B1 In1 P1 Sb1 in R3m by MACE-MPA-0 (machine-learned potential) → volume 22.7 Å³/atom
PrMn2Ge2 in I4/mmm by PBEsol+U → volume 17.1 Å³/atom
As1 Ba4 Cl5 in Immm by PET-OMat-S (machine-learned potential) → shear modulus (Hill average) 12.02 GPa, Young's modulus (Hill average) 30.63 GPa, highest zone-centre vibration of the computed cell 175.2 cm⁻¹, Poisson's ratio (Hill average) 0.274, longitudinal speed of sound in a polycrystal 3.306 km/s, transverse speed of sound in a polycrystal 1.844 km/s
SrMgS4 in I222 by DFT-PBEsol → hole mass (harmonic mean over directions) 0.718 m_e, shear modulus (Hill average) 26.41 GPa, Young's modulus (Hill average) 67.55 GPa, Poisson's ratio (Hill average) 0.279, longitudinal speed of sound in a polycrystal 5.237 km/s
ordered Ga₀.₅Al₀.₅N in R-3m, +1.6% uniaxial strain along [11-20] by DFT (LDA) → calculated smallest direct gap 2.402 eV
MnGa2 in P6/mmm by DFT (LDA) → magnetic moment 0.00 μB/atom
Ga1 Ge1 Na1 in P6₃/mmc, on the lattice of NaGaSi by TASK → calculated band gap 0.74 eV
CaZr2Co2 in I4/mmm by DFT-PBEsol → elastic constant C33 126.0 GPa, elastic constant C44 31.98 GPa, Poisson's ratio (Hill average) 0.359, longitudinal speed of sound in a polycrystal 4.920 km/s, transverse speed of sound in a polycrystal 2.308 km/s, elastic Debye temperature 288.4 K
Ba1 S3 in Aea2, -1.2% uniaxial strain along [010] by DFT (r2SCAN) → volume 28.6 Å³/atom [experiment: unstrained Ba1 S3 (P21212): volume 24.16 Å³/atom (diffraction)]
Ca1 Co2 Zr1 in P4/mmm by DFT-PBEsol → formation energy -0.03 eV/atom
C1 Nb1 Ta1 in Fmmm by hybrid DFT (HSE06) (remark: without LO-TO splitting) → highest zone-center phonon 512 cm-1
ordered AlZr₀.₅Ti₀.₅ in P4mm by rev-vdW-DF2 → formation energy -0.19 eV/atom
Ni1 P1 Se1 in P3m1 by BEEF-vdW → density of states within about 0.2 eV of the Fermi level 0.407 states/eV per atom, mean Fermi velocity 5.944 10⁵ m/s
Cd4MgSe2Te3 in Imm2 by r2SCAN+rVV10 → electron effective mass 0.12 m_e
YPd5Sn in P4/mmm by DFT-PBEsol → lowest optical phonon at the zone centre (negative if imaginary) 99.94 cm⁻¹, resistivity from phonons at 300 K (in the basal plane) 7.055 μΩ cm, resistivity from phonons at 300 K (along c) 8.044 μΩ cm, electron-phonon coupling constant λ 0.094, electrons' mean free path at 300 K 35.99 nm
Ba1 Cu1 Ga1 Pd1 in R3m, +3% biaxial strain in the (0001) plane by DFT (r2SCAN) → lattice constant a 4.521 Å, lattice constant c 16.56 Å, density 6.406 g/cm³, mean distance to the nearest neighbour 2.736 Å, shortest distance from Pd to its first shell of neighbours 2.621 Å, longest distance from Pd to its first shell of neighbours 2.690 Å